Simulation summary

We ran r2SCAN on GeO₄Sn(100) (I-4m2, #119) (3.9 Å thin film) and found that its electron affinity χ is 5.13 eV.

We ran PBEsol on a (110) slab of HfZrO₄ (hafnium zirconate) (I4₁/a, #88) (5.4 Å thin film) and found that its electron affinity χ is 2.39 eV.

In experiments on TiO2 (phase not stated), the electron affinity is 4.1 eV. We ran PBE on a (10-11) slab of TiO₂ (titanium(IV) oxide) (P3₂21, #154) (7.8 Å thin film) and found that its electron affinity χ is 4.41 eV.

We ran HSE06 on substitutional Ge on the In site (site 2 of 2) in a sheet of Ga₂InSe₃ (16.7% Ge substitution) (remark: doubtful: the k-mesh, or the interpolation on it, may be too coarse) and found that its electron affinity χ is 3.81 eV.

When BeSSe₂Zn₂(11-20) (P3m1, #156) (3.8 Å thin film) is calculated with r2SCAN, the electron affinity χ is 2.81 eV.

When substitutional S on the I site in a sheet of CdI₂ (cadmium diiodide) (+1% in-plane biaxial strain, 7.14% S doping) is calculated with PBEsol, the electron affinity χ is 6.16 eV.

When a 2D sheet of Sb₂SnTe₄ (R-3m, #166) (layer count 2) is calculated with HSEsol, the electron affinity χ is 4.44 eV.

When a 2D sheet of In₂SSe (R3m, #160) (layer count 2) is calculated with HSE06@PBE (remark: doubtful), the electron affinity χ is 4.22 eV.

When zinc-blende GeSi(110) (F-43m, #216) (6.0 Å film with H-terminated surfaces) is calculated with PBE, the electron affinity χ is 3.20 eV.

We ran PBE+D3(BJ) on a 2D sheet of Cl₆LuY (C2, #5) (layer count 3) and found that its electron affinity χ is 3.37 eV.

We ran PBE+D3(BJ) on MgO₂Pb(100) (P4/nmm, #129) (8.0 Å thin film) and found that its electron affinity χ is 3.04 eV.

As measured, the (110) surface of ZnSe (F-43m) has an electron affinity of 4.12 eV ((110) face, photoemission ionisation energy minus band gap). When zinc-blende ZnSe(110) (F-43m, #216) (8.1 Å thin film) is calculated with HSE06, the electron affinity χ is 3.51 eV.